TiCu in Pmma, #51 was studied in PBEsol, where its volume equals 13.7 Å³ per atom. As measured, TiCu (P4/mmm) has a volume of 14.08 Å³/atom (diffraction).